First-principles data

At the r²SCAN level, Hf6CI12 [R-3] shows a V/N of 34.3 A^3/atom.
At the r2SCAN+rVV10 level, ordered In0.5Al0.5S [I4/mcm] shows a V/N of 22.7 A^3/atom.
At the r²SCAN level, Hf2Zr5NbN8 [Immm] shows a V/N of 11.8 A^3/atom.
According to r²SCAN, uranyl molybdate [P4/nmm] has a V/N of 24.6 A^3/atom. When UMoO6 (P21/c) is measured, the volume is 16.21 Å³/atom (diffraction).
According to r²SCAN, Mg2Mn(CN2)3 [P-3m1] has a V/N of 11.0 A^3/atom.
At the r2SCAN+rVV10 level, BeAl2SiN4 [I-4] shows a V/N of 9.3 A^3/atom.
According to r²SCAN, Ti3Ta5 [P-4m2] has a V/N of 17.8 A^3/atom.
According to r²SCAN, LaTcO5 [I41/amd] has a V/N of 17.9 A^3/atom.
According to r2SCAN+rVV10, InSbSi2Te6 [R3] has a V/N of 31.7 A^3/atom.
According to r²SCAN, MgSn3Sb3As [Pm-3m] has a V/N of 27.0 A^3/atom.
According to r2SCAN+rVV10, Cs3Au7 [Cmmm] has a V/N of 28.2 A^3/atom.
At the r²SCAN level, NbZn2Ga [P4/mmm] shows a V/N of 15.0 A^3/atom.
According to GGA-PBEsol, NiGa [P6/mmm] has a V/N of 13.8 A^3/atom. Measurements on NiGa (Pm-3m) find a volume of 12.02 Å³/atom (diffraction).
At the HSE06+D3 level, Mg2GeS3 [P-3m1] shows a V/N of 17.6 A^3/atom.
At the r²SCAN level, Heusler Ru2TaAl [Fm-3m] shows a V/N of 14.5 A^3/atom.
At the r2SCANh level, magnesium tungstate [C2/m] shows a V/N of 12.5 A^3/atom. Experimentally, MgWO4 (P2/c) has a volume of 10.98 Å³/atom (diffraction).
At the r²SCAN level, Cu7O8 [Immm] shows a V/N of 12.2 A^3/atom.
At the r2SCAN+rVV10 level, Ag4Pd4Au2Po4Te7 [P-3m1] shows a V/N of 24.6 A^3/atom.
At the r²SCAN level, Ca2HfTaO6 [P21/c] shows a V/N of 12.4 A^3/atom.
At the r²SCAN level, Ga2Al3SI9 [P1] shows a V/N of 42.9 A^3/atom.
According to r2SCAN+U, MgTaV2O6 [P1] has a V/N of 10.7 A^3/atom.
At the r²SCAN level, Nb7O12F9 [R-3] shows a V/N of 15.4 A^3/atom.
At the r²SCAN level, Y2Sc3O7 [C2/m] shows a V/N of 11.8 A^3/atom.
At the r2SCAN+rVV10 level, Fe3RuS8 [R-3] shows a V/N of 13.5 A^3/atom.
At the r²SCAN level, PaUTi [P6/mmm] shows a V/N of 19.8 A^3/atom.
According to r²SCAN, Ca2PbGe2SiO9 [P-1] has a V/N of 13.8 A^3/atom.
According to r2SCAN+rVV10, MgHg3Te4 [I-42m] has a V/N of 34.4 A^3/atom.
According to GGA-PBEsol, Y3NS [C2/m] has a V/N of 20.6 A^3/atom.
According to HSE, silicon disulfide [I-42d] has a V/N of 25.5 A^3/atom. Experimentally, SiS2 (Ibam) has a volume of 24.96 Å³/atom (diffraction).
According to r²SCAN, MnCoSi3 [Pbcn] has a V/N of 11.9 A^3/atom.
At the r2SCAN+rVV10 level, NaAgGaAlO4 [Pc] shows a V/N of 12.8 A^3/atom.
According to r2SCAN+rVV10, ordered ZrRu2Sn0.5Ge0.5 [P4/mmm] has a V/N of 15.8 A^3/atom.